First-principles data

## tin titanium selenide SnTiSe₄ (P3̄m1)
r2SCAN+D3(BJ) results
formation energy per atom: -0.84 eV per atom

## ordered Sn₀.₇₅Si₀.₂₅O₂ (R3̄), (0001) biaxial strain, ε∥ = +1%, ε⊥ = 0
PBEsol results
total energy per atom referenced to zero strain: 3.269 meV/atom
⟨σ∥⟩ (tension positive): 5.591 GPa

## yttrium scandium gallium nitride Y₃Sc₂GaN₆ (P3m1)
PW91 results
CBM effective mass: 0.26 m_0

## ordered In₀.₅Ga₀.₅Se₀.₅Te₀.₅ (Cm), ε_biax = +0.75% in the (100) plane
PBE+D3(BJ) results
a: 16.69 Å
cell parameter along the b axis: 4.087 Å
unit-cell edge length c: 7.015 Å
density ρ: 5.464 g cm⁻³
⟨dNN⟩: 2.624 Å
smallest first-neighbour distance of selenium: 2.526 Å

## δ-NbN
PBE results
mean atomic volume: 11.0 Å3/atom
experiment: volume = 10.47 Å³/atom (diffraction)

## hafnium titanium nitride Hf₂TiN₃ (P3̄m1)
PBEsol results
density of states within about 0.2 eV of the Fermi energy: 0.352 states/eV per atom

## bismuth gallium oxide BiGaO₃ (I4/mcm)
PBE results
mean atomic volume: 12.0 Å3/atom

## Ta-Nb-Ru compound Ta₅Nb₂Ru₇ (P4/mmm)
MACE-MPA-0 (machine-learned potential) results
formation energy per atom: -0.29 eV per atom

## Co-Pt-Ni compound Co₂PtNi₂ (R3m), ε_biax = +3.6% in the (112̄0) plane
PBEsol results
a: 2.626 Å
unit-cell edge length c: 31.65 Å
density ρ: 11.67 g cm⁻³
⟨dNN⟩: 2.489 Å
smallest first-neighbour distance of nickel: 2.503 Å
longest Ni–X distance (X = first-shell neighbor): 2.754 Å

## R-Nb₂O₅, +1.5% uniaxial deformation along [010], cell otherwise fixed
PBE results
computed direct gap Eg,dir: 2.816 eV
experiment: unstrained Nb2O5 (orthorhombic T-phase, Pbam): band gap = 3.42 eV (powder, UV-vis spectroscopy)

## rubidium indium selenide RbIn₃Se₂ (P6/mmm)
PET-OMAD-S (machine-learned potential) results
mean atomic volume: 28.7 Å3/atom

## Mn-Bi compound MnBi (P6₃/mmc), ε_biax = -1.2% in the (0001) plane
r²SCAN results
magnetic moment: 1.83 μ_B/atom
experiment: unstrained MnBi (NiAs type, low-temperature phase, P63/mmc): saturation moment per atom = 1.92 μB

## corundum-type In₂O₃ (R3̄c), (0001) biaxial strain, ε∥ = -2.4%, ε⊥ = 0
PBEsol results
total energy per atom referenced to zero strain: 22.02 meV/atom
⟨σ∥⟩ (tension positive): -11.65 GPa

## Ni-Pt compound NiPt (I4₁/amd)
MACE-MPA-0 (machine-learned potential) results
mean atomic volume: 13.5 Å3/atom

## Fe-Pt-Ni compound Fe₂PtNi₅ (Pmmm), ε_biax = -3.6% in the (100) plane
PET-OMat-S (machine-learned potential) results
mean atomic volume: 11.1 Å3/atom

## WV6N7 (R-3)
PBEsol results
formation energy per atom: -1.03 eV per atom

## lanthanum iridium gallium antimonide La₂Ir₂Ga₃Sb₃ (Cm)
PET-MAD-S 1.6 (machine-learned potential) results
formation energy per atom: -0.72 eV per atom

## ScInNP (P3m1)
r²SCAN results
formation energy per atom: -0.84 eV per atom

## CoNi4Cu5 (P-6m2)
PBEsol results
formation energy per atom: 0.05 eV per atom

## HfMo2N3 (P-3m1)
r2SCAN+rVV10 results
density of states within about 0.2 eV of the Fermi energy: 0.468 states/eV per atom

## CsCl-type SiRu (Pm-3m)
PBEsol results
B0: 277 GPa

## ZnGeSi₂N₄ (I4̄), uniaxially strained by -3% along [001]
PBEsol results
mean atomic volume: 11.1 Å3/atom

## Ga5P2As2Sb (I-4m2)
GFN1-xTB (tight binding) results
mean atomic volume: 24.3 Å3/atom

## ordered Hg₀.₅Zn₀.₅Se₀.₅Te₀.₅ (R3m), ε_biax = -1% in the (101̄0) plane
LDA results
remark: without LO-TO splitting
top zone-centre optical mode: 187 cm-1

## BiSb (P2/c), +1% biaxial strain in the (001) plane
PBEsol results
a: 4.596 Å
cell parameter along the b axis: 8.958 Å
unit-cell edge length c: 7.673 Å
density ρ: 8.326 g cm⁻³
⟨dNN⟩: 2.971 Å
smallest first-neighbour distance of antimony: 2.933 Å
experiment: unstrained BiSb (R-3m): density = 8.392 g/cm³ (284.15 K, specific gravity of Bi-Sb alloy)

## CdHgMn2S4 (P3m1)
optB88-vdW results
remark: not the ground state
largest single-site spin moment (m_max): 4.635 μB

## VNbC2 (P-6m2)
SevenNet-l3i5 (machine-learned potential) results
formation energy per atom: -0.25 eV per atom

## ordered Ga₀.₁₂₅In₀.₈₇₅N (Pmm2)
PBEsol results
density ρ: 6.837 g cm⁻³
⟨dNN⟩: 2.103 Å
a: 3.479 Å
cell parameter along the b axis: 6.973 Å
unit-cell edge length c: 9.866 Å
avg. NN distance at the In site (4 neighbors): 2.155 Å

## ordered Zn₀.₅Hg₀.₅La₂Se₄ (I4̄), ε_biax = +2% in the (001) plane
PBE results
CBM effective mass: 0.41 m_0

## TiSnPbSrO₆ (I4̄)
LDA results
mean atomic volume: 12.2 Å3/atom

## YGaN2 (P3m1), on the lattice of InGaN2
HSEsol results
computed electronic band gap: 2.42 eV

## ordered Mg₀.₅Cd₀.₅SO₄ (Amm2)
PBEsol+D3(BJ) results
mean atomic volume: 11.4 Å3/atom